DFT results

DFT (PBE) run on orthorhombic Pt2InAs (Pmn2_1, No. 31), (100) surface plane, film thickness 5.6 Å (remark: doubtful: it includes the strain energy of another functional's geometry) finished: E_surf = 1.04 J m-2
DFT-LDA run on trigonal LiBSe2 (P3m1, No. 156), (11-20) surface plane, film thickness 5.3 Å finished: E_surf = 0.08 J m-2
DFT (PBEsol) run on monoclinic In2TeS2 (Cc, No. 9) (remark: doubtful) finished: mean electronic dielectric constant ε∞ = 8.126, static refractive index n(0) averaged over directions = 2.851
PBE+D3(BJ) run on MoSeTe (P-3m1), sheet, 2 layers finished: cleavage energy Ecl = 0.56 J m-2
DFT (PBE) run on monoclinic Ge3Sn3N8 (Pm, No. 6) (remark: doubtful) finished: directional harmonic mean hole mass ⟨1/mh*⟩⁻¹ = 1.613 mₑ
DFT (PBE) run on tetragonal Ba2CoNiO5 (P4/mmm, No. 123) finished: volume = 13.7 Å³ per atom
HSE06@PBE run on monoclinic InGaN2 (Cm, No. 8), (010) surface plane, film thickness 5.0 Å finished: theoretical VBM–CBM gap = 1.66 eV [expt.: In0.5Ga0.5N (alloy, wurtzite, P63mc): band gap 1.75 eV (film, 295 K, optical absorption)]
DFT-LDA run on cubic MnFe (Pm-3m, No. 221), (110) surface plane, film thickness 7.8 Å (remark: doubtful) finished: E_surf = 2.98 J m-2
DFT (PBEsol) run on cubic Li3Cd (Fm-3m, No. 225), (110) surface plane, film thickness 7.0 Å finished: E_surf = 0.68 J m-2
GFN1-xTB (tight binding) run on cubic Ag4BrCl3 (Pm-3m, No. 221) finished: formation energy referenced to the Fm-3m phases of AgCl and AgBr = -0.194 meV atom⁻¹
SCAN run on tetragonal HfTiN2 (P4/nmm, No. 129), (100) surface plane, film thickness 4.7 Å finished: theoretical VBM–CBM gap = 0.00 eV
PBE0@PBE run on monoclinic Al2B3N5 (C2, No. 5), Va(N)^0 (site 2 of 3), 30-atom simulation cell finished: theoretical widest DOS gap near the Fermi level EF = 2.252 eV, theoretical HOMO-LUMO gap = 1.863 eV, total magnetic moment per cell = 1 μB, highest spin moment of any atom = 0.076 μB
DFT (PBE) run on MoGe2 (Pnma) (remark: doubtful: it includes the strain energy of another functional's geometry) finished: E_form = -0.08 eV per atom
DFT (PBEsol) run on hexagonal TiC (P6_3/mmc, No. 194), (10-10) surface plane, film thickness 6.2 Å finished: mean nearest-neighbor separation = 2.019 Å, extent of the slab's atomic coordinates along the surface normal = 4.023 Å, min. internuclear distance = 2.011 Å
MACE-MPA-0+D3(BJ) (machine-learned potential) run on monoclinic LuGa3O6 (Cm, No. 8) finished: volume = 11.8 Å³ per atom
HSE06 hybrid DFT run on trigonal K2PtSi2 (P-3m1, No. 164), (11-20) surface plane, film thickness 8.6 Å finished: VBM depth below vacuum = 3.70 eV
PBE+D3 run on tetragonal SiO2 (I4/mcm, No. 140), B(Si), 1 in every 8 substituted finished: theoretical widest DOS gap near the Fermi level EF = 4.791 eV, theoretical HOMO-LUMO gap = 0.182 eV [expt.: undoped SiO2 (quartz, P3121): band gap 9.0 eV (approximate)]
PBE+D3(BJ) run on monoclinic PdTa2S4TeSe (Cm, No. 8) finished: average distance between Se and its 3 nearest neighbours = 2.552 Å, average distance between Te and its 3 nearest neighbours = 2.910 Å
SevenNet-0 (machine-learned potential) run on orthorhombic MgAl2 (Cmcm, No. 63), Va(Al)^0 (next to 8 Al and 4 Mg), Al-rich environment, 36 atoms per supercell finished: E_f = 0.34 eV
r²SCAN+D3(BJ)-ATM run on Hf3Nb2C5 (R-3m), Sc substituting for Hf (site 1 of 2), 16.7% Sc finished: N(E) within ~0.4 eV of EF = 0.242 states/eV per atom
r2SCAN meta-GGA run on triclinic Ti2NbN3 (P-1, No. 2), Va(Ti)^0 (site 1 of 2), 24-atom simulation cell finished: N(E) within ~0.4 eV of EF = 0.359 states/eV per atom
DFT (PBE) run on rhombohedral Hf4TiN5 (R-3m, No. 166) finished: E_form = -1.74 eV per atom
PBE+D3(BJ) run on monoclinic WReSe4 (Cm, No. 8) finished: average layer-to-layer distance = 6.421 Å
DFT-LDA run on t-ZrO2, (100) surface plane, film thickness 3.6 Å finished: electron affinity = 2.99 eV [expt.: ZrO2 (phase not stated): electron affinity 2.5 eV]